DFT (PBE) run on Hf3VN4 [Pm-3m] (remark: doubtful) finished: calculated E_gap = 0.00 eV
PBE+D4 run on monoclinic BaBiO3 [C2/m], +3.38% [100]/[010] shear strain finished: calculated E_gap = 0.00 eV
r2SCAN meta-GGA run on ordered Sc0.5Al0.5N [P3m1] finished: calculated E_gap = 3.19 eV
PBE+D3(BJ) run on Cu3Al5 [Pmm2], -1.5% uniaxial strain along [001] finished: calculated E_gap = 0.00 eV
DFT (PBEsol) run on Si3GeN4SeO [P1], P1-type order, 38% pairs of dissimilar atoms finished: calculated E_gap = 3.34 eV
HSE06@PBE run on C3Si [P-4m2] finished: calculated E_gap = 2.37 eV
DFT (PBE) run on FePtPdNi [Pmmm], -3% biaxial strain in the (010) plane finished: calculated E_gap = 0.00 eV
DFT-LDA run on Na2MgZnAs2 [P-4m2], under biaxial strain of +1% in the (001) plane finished: calculated E_gap = 0.40 eV
PBE0@PBE run on GaAlO3 [R3c], under uniaxial strain of +1.6% in the [0001] direction finished: calculated E_gap = 6.33 eV; vs lab value: GaAlO3 (alloy, R-3c): band gap 6.45 eV (film, XPS energy-loss onset)
PBE+D3(BJ) run on ordered SnS0.5Se1.5 [P2/m] finished: calculated E_gap = 0.53 eV
PBE0@PBE run on tetragonal SrHfO3 finished: calculated E_gap = 6.67 eV; vs lab value: SrHfO3 (cubic perovskite, Pm-3m): band gap 6.1 eV
DFT-LDA run on Sb2Se3, atomically thin sheet finished: calculated E_gap = 0.72 eV
rev-vdW-DF2 run on GeSiCSn [R3m] finished: calculated E_gap = 0.00 eV
DFT (PBEsol) run on HfZr2SnO8 [Amm2], +2.25% shear strain between [001] and [100] finished: calculated E_gap = 2.91 eV
HSE06 hybrid DFT run on Cu2InAlO4 [C2/m], under biaxial strain of -1% in the (001) plane finished: calculated E_gap = 2.37 eV
PBE+D3(BJ) run on ordered W0.75Mo0.25Se2 [Pmm2], under biaxial strain of -1% in the (010) plane finished: calculated E_gap = 0.82 eV
DFT (PBEsol) run on TaMnP [P4/nmm] finished: calculated E_gap = 0.00 eV
LDA (VWN) run on L10 CoPt [P4/mmm] finished: calculated E_gap = 0.00 eV; vs lab value: CoPt (phase not stated): band gap 0 eV (metallic, no gap)
LDA (VWN) run on Y2ScInN4 [R3m] finished: calculated E_gap = 0.76 eV
HSE06@PBE run on ordered Cd0.8Hg0.2Te [I-4], under biaxial strain of +2% in the (001) plane finished: calculated E_gap = 0.99 eV; vs lab value: unstrained Cd0.8Hg0.2Te (alloy, F-43m): band gap 1.05 eV (300 K, optical transmission)
DFT-LDA run on HfZrSi2O8 [I-4m2] finished: calculated E_gap = 4.46 eV
HSE06 hybrid DFT run on Zr2SnSiO8 [Pmmm], on the lattice of Ge2SnSiO8 finished: calculated E_gap = 3.66 eV
rev-vdW-DF2 run on ordered Cd0.25Zn0.75S [P-43m] finished: calculated E_gap = 1.55 eV; vs lab value: Cd0.25Zn0.75S (alloy, P63mc): band gap 3.2 eV (film, optical absorption)
r2SCAN+rVV10 run on NaMn2InTe4 [I-42m] finished: calculated E_gap = 1.66 eV
HSEsol run on LaTaO4 [P-4m2] finished: calculated E_gap = 3.42 eV
AM05 run on CoAgCu [P3m1], +4.5% [11-20]/[0001] shear strain finished: calculated E_gap = 0.00 eV
DFT-LDA run on CSi5 [Imm2] finished: calculated E_gap = 0.00 eV
r2SCAN meta-GGA run on NbTi3O8 [Pmm2], under biaxial strain of +1.2% in the (010) plane finished: calculated E_gap = 0.00 eV
B3LYP run on BiSbSe2Te [R3m], +2.4% (0001) biaxial strain, out-of-plane dimension fixed finished: calculated E_gap = 1.06 eV; vs lab value: unstrained BiSbSe2Te (alloy, R-3m): band gap 0.26 eV (5 K, onset of infrared transmittance)
HSE06@PBE run on Cs2CdSeSO6 [R3m] finished: calculated E_gap = 4.67 eV
r2SCAN+SOC run on NaYIr5Ag5 [Cmm2], pressurized to 3 GPa finished: calculated E_gap = 0.00 eV
HSE06@PBE run on CsLaNF [R3m] finished: calculated E_gap = 2.49 eV